Q: What does rigid-ion Morse (force field) give for Ba2SrTi3O9 [No. 156] (under biaxial strain of -1.5% in the (001) plane) (remark: doubtful)?
A: The strain energy is 7.068 meV/atom and the mean biaxial stress (tension positive) is -6.101 GPa.

Q: What does MACE-MPA-0 (machine-learned potential) give for Ge13C3 [No. 8]?
A: The heat of formation is 0.36 eV atom⁻¹.

Q: What does PBEsol give for Sr2AlBiO6 [No. 225] (at a pressure of 6 GPa)?
A: The average electron effective mass is 0.20 m0.

When CsAgO (I4/mmm) is measured, the volume is 26.96 Å³/atom (diffraction).
Q: What does PBE+D3(BJ) give for CsAgO [I4/mmm]?
A: The V/N is 26.8 Å³/atom.

Task: estimate the HSE06@PBE result for LiAsF6 [No. 148].
Answer: calculated minimum direct energy gap 7.812 eV

Task: estimate the PBE+D3(BJ) result for IrSe2 [No. 164] (remark: without LO-TO splitting).
Answer: top zone-centre optical mode 219 cm-1

In experiments on Na2SnO3 (C2/c), the band gap is 4.2 eV (powder, diffuse reflectance at room temperature).
Q: What does PBEsol give for Na2SnO3 [No. 63]?
A: The calculated energy gap is 1.98 eV.

Task: estimate the PBE result for Cr2HfTiN4 [No. 10].
Answer: shortest Hf–X distance (X in the first shell) 2.187 Å and longest Hf bond length in the first coordination shell 2.188 Å